Calculated properties

## ZrCo6P4 (space group P-6m2), +2.4% biaxial strain in the (10-10) plane
GGA-PBEsol results
average volume per atom: 11 A^3/atom

## ZrZnPbAl (space group Pmmm), -0.8% biaxial strain in the (001) plane
GGA-PBEsol results
average volume per atom: 19 A^3/atom

## Fe9Hf2Sc (space group R-3m, rhombohedral), +4.5% (0001) biaxial strain
GGA-PBEsol results
average volume per atom: 14 A^3/atom

## GeV5 (space group Cmmm, orthorhombic), +0.75% (100) biaxial strain
GGA-PBEsol results
average volume per atom: 13 A^3/atom

## Sn3S4Te2 (space group P3m1), +1% biaxial strain in the (0001) plane
r2SCAN+D3(BJ) results
average volume per atom: 26 A^3/atom

## CH3N3O2S (space group P-1, triclinic), under 0.5 GPa
rVV10 results
average volume per atom: 11 A^3/atom
lab value: CH3N3O2S (P-1) at ambient pressure: volume = 11.45 Å³/atom (120 K, diffraction)

## AuHgSc (space group P4/mmm, tetragonal)
LAK results
average volume per atom: 21 A^3/atom

## AgInS2 (space group R-3m, rhombohedral), under 4 GPa
HSE results
average volume per atom: 19 A^3/atom
lab value: AgInS2 (R-3m) at ambient pressure: volume = 19.76 Å³/atom (diffraction)

## Cd2MgY2Zn2 (space group P-1, triclinic), ordering with P-1 symmetry, 29% of pairs unlike
r²SCAN results
average volume per atom: 22 A^3/atom

## Pt7Ni (space group I4/mmm)
EAM (force field) results
remark: not the ground state
average volume per atom: 14 A^3/atom

## CoPd2Ni9 (space group P4/mmm)
r²SCAN results
average volume per atom: 11 A^3/atom

## AsIn4NP2 (space group C2, monoclinic)
GGA-PBEsol results
average volume per atom: 23 A^3/atom

## Cu7Cd (space group Fm-3m)
optB88-vdW results
average volume per atom: 13 A^3/atom

## C8Si3Sn3 (space group R3m, rhombohedral), under 4.5 GPa
GGA-PBEsol results
average volume per atom: 12 A^3/atom

## Ti2CuAl2 (space group R3m), -1% uniaxial strain along [0001]
GGA-PBEsol results
average volume per atom: 15 A^3/atom

## CrWPt6 (space group P-6m2)
MACE-MPA-0 (machine-learned potential) results
average volume per atom: 15 A^3/atom

## F5FeRb2 (space group P4/mmm, tetragonal)
GGA-PBEsol results
average volume per atom: 19 A^3/atom
lab value: F5FeRb2 (Pnma): volume = 16.48 Å³/atom (diffraction)

## Pb3S4Sn (space group Cmmm, orthorhombic)
GGA-PBEsol results
average volume per atom: 25 A^3/atom

## AlTa2W5 (space group Pm, monoclinic)
HSE results
average volume per atom: 16 A^3/atom

## F3Ge3O4P (space group R3, rhombohedral)
r2SCAN+rVV10 results
average volume per atom: 15 A^3/atom

## Co6Nb7 (space group R-3m, rhombohedral)
GGA-PBEsol results
average volume per atom: 14 A^3/atom

## Fe2Co2Sn (space group R-3m)
r²SCAN results
average volume per atom: 13 A^3/atom

## P4Pb3Pd (space group I-42m, tetragonal)
r²SCAN results
average volume per atom: 27 A^3/atom

## Pt7Pb (space group Fm-3m)
SevenNet-0 (machine-learned potential) results
average volume per atom: 17 A^3/atom